{"compound": "C26H12Se8", "space_group": "P-1", "method": "PET-MAD-S 1.6+D3(BJ) (machine-learned potential)", "lowest optical phonon at the zone centre (negative if imaginary) [cm⁻¹]": 19.04}
{"compound": "HgSbP", "space_group": "R3m", "method": "RPA@r2SCAN", "remark": "doubtful: it includes the strain energy of another functional's geometry", "energy of formation [eV per atom]": 0.16}
{"compound": "SrZn2Sb2", "space_group": "P-3m1", "method": "r2SCAN", "lattice constant a [Å]": 4.510, "lattice constant c [Å]": 7.738, "density [g/cm³]": 5.626, "mean distance to the nearest neighbour [Å]": 2.835, "shortest distance from Zn to its first shell of neighbours [Å]": 2.707, "longest distance from Zn to its first shell of neighbours [Å]": 2.791, "observed": "a = 4.5, c = 7.716 Å (polycrystal, powder X-ray diffraction)"}
{"compound": "Rb2PdBrCl2I", "space_group": "Amm2", "method": "r2SCAN", "remark": "doubtful", "hole mass (harmonic mean over directions) [m_e]": 1.977}
{"compound": "AgAlSiSe4", "space_group": "I-4", "method": "PBEsol", "lowest optical phonon at the zone centre (negative if imaginary) [cm⁻¹]": 51.53, "mean electronic relative permittivity": 7.586, "long-wavelength refractive index (mean over directions)": 2.754, "birefringence (extraordinary less ordinary index)": -0.038}
{"compound": "Co2PdSiO4", "space_group": "Fmm2", "system": "-1.5% biaxial strain in the (001) plane", "method": "PBEsol", "largest spin moment on one atom [μB]": 2.255, "energy relative to the unstrained cell [meV/atom]": 2.170, "mean in-plane stress, positive in tension [GPa]": -2.051}
{"compound": "ZnCuMo2O8", "space_group": "P-1", "system": "pressure: 16 GPa", "method": "PBEsol", "net moment [μB per atom]": 0.05}
{"compound": "cadmium metastannate", "space_group": "R-3", "system": "pressure: 10 GPa", "method": "vdW-DF2", "volume [Å³ per atom]": 13.3}
{"compound": "HfNbCSb", "space_group": "P-3m1", "method": "PBEsol", "energy of formation [eV per atom]": -0.68}
{"compound": "Nb2InO6", "space_group": "C2/m", "system": "pressure: 4 GPa", "method": "PBEsol", "density of states within about 0.2 eV of the Fermi level [states/eV per atom]": 0.399}
{"compound": "A-dicerium trioxide", "system": "-4.5% equibiaxial strain in (11-20)", "method": "SevenNet-l3i5 (machine-learned potential)", "volume [Å³ per atom]": 14.8, "observed": "unstrained Ce2O3 (P321): volume = 15.80 Å³/atom (diffraction)"}
{"compound": "UO2H2", "space_group": "R-3m", "method": "r2SCAN+D3(BJ)", "calculated smallest direct gap [eV]": 2.565}
{"compound": "FeCo", "space_group": "R-3m", "method": "PBEsol", "energy of formation [eV per atom]": 0.08}
{"compound": "RaP2O6", "space_group": "P-31m", "system": "on the lattice of RaAs2O6", "method": "PBEsol", "bulk modulus [GPa]": 68}
{"compound": "RuCo8", "space_group": "I4/mmm", "method": "PBEsol", "net moment [μB per atom]": 1.38}
{"compound": "Ta3WFe2", "space_group": "P4/mmm", "method": "AM05", "net moment [μB per atom]": 0.20}
{"compound": "La2Ag2AlInGa4", "space_group": "Pmm2", "method": "MACE-MPA-0 (machine-learned potential)", "bulk modulus [GPa]": 67}
{"compound": "Fe2CoAl2Ga2", "space_group": "Fmmm", "method": "r2SCAN", "volume [Å³ per atom]": 12.8}
{"compound": "VWS3Se", "space_group": "P3m1", "method": "r2SCAN+D3(BJ)-ATM", "net moment [μB per atom]": 0.16}
{"compound": "fergusonite gadolinium orthoniobate", "system": "(001) biaxial strain, ε_∥ = +3%, ε_⊥ = 0", "method": "PBEsol", "largest spin moment on one atom [μB]": 6.892, "energy relative to the unstrained cell [meV/atom]": 18.98, "mean in-plane stress, positive in tension [GPa]": 7.402}
{"compound": "TbMnSb2", "space_group": "P4/nmm", "method": "PBEsol", "lattice constant a [Å]": 4.247, "lattice constant c [Å]": 9.899, "density [g/cm³]": 8.507, "mean distance to the nearest neighbour [Å]": 2.869, "shortest distance from Mn to its first shell of neighbours [Å]": 2.661, "longest distance from Mn to its first shell of neighbours [Å]": 3.327}
{"compound": "Ca2MoRuO6", "space_group": "C2/m", "method": "mBEEF", "volume [Å³ per atom]": 11.3}
{"compound": "V2WS4Te2", "space_group": "P3m1", "method": "rev-vdW-DF2", "density [g/cm³]": 6.129, "mean distance to the nearest neighbour [Å]": 2.496, "lattice constant a [Å]": 3.281, "lattice constant c [Å]": 19.45, "mean distance from the V site to its 6 nearest neighbours [Å]": 2.387}
{"compound": "Ti5Se4", "space_group": "I4/m", "method": "CHGNet 0.3.0 (machine-learned potential)", "shear modulus (Hill average) [GPa]": 17.63, "Young's modulus (Hill average) [GPa]": 49.17, "elastic constant C11 [GPa]": 90.28, "elastic constant C12 [GPa]": 72.92, "elastic constant C13 [GPa]": 66.83, "elastic constant C33 [GPa]": 108.0}
{"compound": "β-dimagnesium silicide", "method": "r2SCAN", "shear modulus (Hill average) [GPa]": 51.76, "Young's modulus (Hill average) [GPa]": 120.2, "elastic constant C11 [GPa]": 129.6, "elastic constant C12 [GPa]": 23.86, "elastic constant C44 [GPa]": 51.06, "observed": "shear modulus = 47.6 GPa (Voigt average from measured stiffnesses), Young's modulus = 110 GPa (resonant ultrasound), C11 = 121 GPa (single crystal, 298 K, adiabatic), C12 = 22 GPa, C44 = 46 GPa"}
{"compound": "YSc4Ir5", "space_group": "P4/mmm", "method": "PET-OMat-S (machine-learned potential)", "shear modulus (Hill average) [GPa]": 62.54, "Young's modulus (Hill average) [GPa]": 165.1, "elastic constant C11 [GPa]": 218.7, "elastic constant C12 [GPa]": 116.3, "elastic constant C13 [GPa]": 119.5, "elastic constant C33 [GPa]": 227.7}
{"compound": "Sn2Ge3Se2Te3", "space_group": "R-3m", "method": "vdW-DF2", "remark": "doubtful: it includes the strain energy of another functional's geometry", "energy of formation [eV per atom]": -0.12}
{"compound": "ScAg2O4", "space_group": "I4_1/a", "method": "SevenNet-l3i5 (machine-learned potential)", "elastic constant C44 [GPa]": 17.43, "Poisson's ratio (Hill average)": 0.398, "longitudinal speed of sound in a polycrystal [km/s]": 5.230, "transverse speed of sound in a polycrystal [km/s]": 2.152, "elastic Debye temperature [K]": 316.1}
{"compound": "Pd2In3", "space_group": "P-3m1", "system": "-3% equibiaxial strain in (10-10)", "method": "r2SCAN", "lattice constant c [Å]": 5.402, "density [g/cm³]": 9.498, "mean distance to the nearest neighbour [Å]": 2.689, "shortest distance from Pd to its first shell of neighbours [Å]": 2.679, "longest distance from Pd to its first shell of neighbours [Å]": 3.196, "strain normal to the (10-10) plane [%]": 3.249, "observed": "unstrained Pd2In3 (D5_13 type, P-3m1): a = 4.53, c = 5.5 Å"}
{"compound": "RhAlCu2", "space_group": "Pmm2", "method": "r2SCAN", "lattice constant a [Å]": 2.730, "lattice constant b [Å]": 8.216, "lattice constant c [Å]": 4.578, "density [g/cm³]": 8.311, "mean distance to the nearest neighbour [Å]": 2.521, "shortest distance from Rh to its first shell of neighbours [Å]": 2.540}
{"compound": "TiCoPtZn", "space_group": "F-43m", "system": "using the TiCoNiZn cell parameters", "method": "HSE06", "elastic constant C44 [GPa]": 183.5, "largest spin moment on one atom [μB]": 1.555, "Poisson's ratio (Hill average)": 0.342, "longitudinal speed of sound in a polycrystal [km/s]": 6.110, "transverse speed of sound in a polycrystal [km/s]": 2.998, "elastic Debye temperature [K]": 436.7}
{"compound": "Ba2UNiO6", "space_group": "Fm-3m", "method": "r2SCAN", "shear modulus (Hill average) [GPa]": 58.57, "Young's modulus (Hill average) [GPa]": 152.1, "elastic constant C11 [GPa]": 196.2, "elastic constant C12 [GPa]": 90.92, "elastic constant C44 [GPa]": 62.88, "largest spin moment on one atom [μB]": 1.621}